In experiments on BiTeI (P3m1), the optical gap is 0.39 eV (295 K, absorption). bismuth telluroiodide (P3m1, #156) was studied in hybrid DFT (HSE06), where its computed electronic band gap equals 1.87 eV.

Experimentally, Tl2Cu2SnS4 (Ibam) has a band gap of 1.4 eV (powder). Tl2Cu2SnS4 (Ibam) (on the r2SCAN structure) was studied in r²SCAN0, where its computed electronic band gap equals 1.87 eV.

zinc-blende magnesium sulfide was studied in HSEsol, where its computed electronic band gap equals 4.45 eV.

In the lab, IrSe2 (Pnma) shows an optical gap of 1.0 eV (300 K, direct, approximate). Within B3LYP, iridium diselenide (Pnma, #62) (with r2SCAN cell and atomic positions) is found to have a computed electronic band gap of 1.07 eV.